How well do first-principles methods describe C2H7BaO8P (P21/c)?

Volume: lab: 10.58 Å³/atom (293 K, diffraction) | calculated: r2SCAN+rVV10 10.18 Å³/atom